Simulation summary

Calculations on AgCu₅Sb₂ (space group Amm2, orthorhombic) with SevenNet-l3i5 (machine-learned potential) yield an E_f of 0.07 eV per atom.

With DFT-PBE, we obtain for Mo4HgPb (space group C2/m) a theoretical VBM–CBM gap of 0.00 eV.

With PBE+D3(BJ), we obtain for BiSbSe₂Br₂ (space group P2₁/m, monoclinic) a density of 6.243 g/cm³, an average nearest-neighbor distance ⟨dNN⟩ of 2.812 Å, a lattice parameter a of 8.214 Å, a cell length b of 4.051 Å, a unit-cell edge length c of 10.37 Å and an interaxial angle β in the conventional cell of 90.30 degrees.

With DFT-PBE, we obtain for Ba₂PbSnO₆ (space group I4/m, tetragonal) (at 6 GPa) a theoretical direct band gap of 0.519 eV.

Experiment gives Nb6Co16Ge7 (Fm-3m) a = 11.495 Å (Mg6Cu16Si7 type). Calculations on G-phase Nb₆Co₁₆Ge₇ with DFT-PBE yield a lattice parameter a of 11.38 Å.

With DFT-PBEsol, we obtain for Zr8Al4CN3 (space group P-3m1) a theoretical VBM–CBM gap of 0.00 eV.

Calculations on InScPI (space group P4mm, tetragonal) (at 1.5 GPa) with rev-vdW-DF2 yield an average DOS within approximately ±0.2 eV of the Fermi level of 0.122 states/eV per atom.

Calculations on trigonal GST124 with DFT (LDA) yield a wavenumber of the lowest-lying optical phonon at the Brillouin zone centre (negative if imaginary) of 40.48 cm^-1.

With MACE-MPA-0 (machine-learned potential), we obtain for Cu₂InGaO₄ (space group P3̄m1, trigonal) (-1.2% [11̄00] uniaxial strain) a wavenumber of the lowest-lying optical phonon at the Brillouin zone centre (negative if imaginary) of 44.18 cm^-1.

With LDA+SOC, we obtain for TiCo (space group Pm-3m) (remark: doubtful) an average DOS within approximately ±0.2 eV of the Fermi level of 1.359 states/eV per atom and an average band velocity magnitude at EF of 3.172 10⁵ m/s.

Experiment gives HfO2 (monoclinic, P21/c) a formation enthalpy of -1117.6 kJ/mol, or -3.861 eV/atom (298 K, combustion calorimetry). With DFT-PBE, we obtain for cubic hafnium oxide (space group Fm3̄m, cubic) an E_f of -3.54 eV per atom.

With DFT-PBEsol, we obtain for LaRu4P12 (space group Im-3) (-2.4% biaxial strain in the (111) plane) an average DOS within approximately ±0.4 eV of the Fermi level of 0.194 states/eV per atom, a total energy per atom referenced to zero strain of 20.60 meV per atom and a ⟨σ∥⟩ (tension positive) of -9.291 GPa.

With DFT-PBEsol, we obtain for Y4MgZnS8 (space group F-43m) (+1.5% uniaxial strain along [111], other dimensions held) a total energy per atom referenced to zero strain of 1.698 meV per atom and a uniaxial stress σ (positive in tension) of 1.624 GPa.

Calculations on ordered Ga₀.₂₅Sc₀.₇₅N (space group P4̄3m, cubic) with DFT-PBE (remark: without LO-TO splitting) yield a highest-frequency Γ mode without LO–TO splitting of 611 cm^-1.

Calculations on AuInF₄ (space group Cmmm, orthorhombic) with r2SCAN+D3(BJ) yield a theoretical direct band gap of 0.302 eV.

In experiments on Cu2ZnSnS4 (I-4), the volume is 20.02 Å³/atom (293 K, diffraction). Calculations on wurtzstannite CZTS with PBE+D3 yield a volume of 19.8 Å^3/atom.

With DFT-PBE, we obtain for TiTa2NbC4 (space group Cmmm) (+4.5% shear strain between [100] and [001]) a theoretical VBM–CBM gap of 0.00 eV.

With DFT-r2SCAN, we obtain for RhCuAl₄ (space group P4/mmm, tetragonal) (at 2.5 GPa) a relative volume change of -2.130 %.

Calculations on zircon-type scandium phosphate (biaxial ε∥ = +1%, (001) plane) with DFT (LDA) yield a harmonic mean of the directional hole effective masses of 2.388 m₀, a total energy per atom referenced to zero strain of 1.940 meV per atom and a ⟨σ∥⟩ (tension positive) of 2.990 GPa.

Calculations on Ta4WZrC6 (space group P3m1) with TPSS yield an average DOS within approximately ±0.4 eV of the Fermi level of 0.317 states/eV per atom.

With DFT-PBEsol, we obtain for In₅Al₂PAs₆ (space group Imm2, orthorhombic) an E_f of -0.25 eV per atom.

With DFT-PBE, we obtain for HfZr₂GeO₈ (space group Cm, monoclinic) (using the HfTi₂GeO₈ cell parameters) an average nearest-neighbor distance ⟨dNN⟩ of 1.933 Å and a Zr-site bond length averaged over the 6 nearest neighbours of 2.040 Å.

Calculations on Cd₂HgSTe₂ (space group Imm2, orthorhombic) with DFT-HSE06 yield a theoretical direct band gap of 0.659 eV.

In the lab, CoFe (CsCl type (B2), Pm-3m) shows a saturation moment per atom of 2.35 μB (atomically ordered). With DFT-PBEsol, we obtain for CoFe (space group P3̄m1, trigonal) (remark: doubtful) a net magnetic moment μ of 0.00 μ_B/atom.

Calculations on Si₂CGe (space group P3m1, trigonal) with DFT-PBEsol yield a lattice parameter a of 3.413 Å, a unit-cell edge length c of 5.937 Å, a density of 3.904 g/cm³ and an average nearest-neighbor distance ⟨dNN⟩ of 2.031 Å.

Calculations on Ti₃SnO₄ (space group Imm2, orthorhombic) with DFT (LDA) (remark: doubtful: it includes the strain energy of another functional's geometry) yield an E_f of -2.56 eV per atom.

With GLLB-SC, we obtain for CdZn₃SSe₃ (space group R3m, rhombohedral) a conduction-band effective mass of 0.13 m₀.

Calculations on AsGa2AlP4 (space group P-4m2) with MACE-MPA-0 (machine-learned potential) yield a volume of 21.8 Å^3/atom.

Calculations on Na₂SnTeO₆ (space group R3̄, rhombohedral) with DFT-PBEsol yield a compression modulus of 140 GPa.

With DFT-PBEsol, we obtain for Pb₂SnS₂Te (space group Immm, orthorhombic) (biaxial ε∥ = -3%, (001) plane) a volume of 26.2 Å^3/atom.

With DFT-PBE, we obtain for BiSn (space group Fm3̄m, cubic) (under uniaxial strain of +2% in the [110] direction, other dimensions fixed) a theoretical VBM–CBM gap of 0.00 eV.

Calculations on MnPt₃Ni₂ (space group P2/m, monoclinic) with WC yield a net magnetic moment μ of 0.54 μ_B/atom.